First-principles data

- indium nitride, -2.4% uniaxial strain along [11-20]: LDA (remark: without LO-TO splitting) ω_max(Γ) 586 cm⁻¹ [observed: InN (F-43m): highest zone-centre phonon = 457 cm⁻¹ (film, Raman scattering)]
- MgHg₆Te₇ (space group R3m), +1.6% uniaxial strain along [0001], other dimensions held: r2SCAN (remark: without LO-TO splitting) ω_max(Γ) 248 cm⁻¹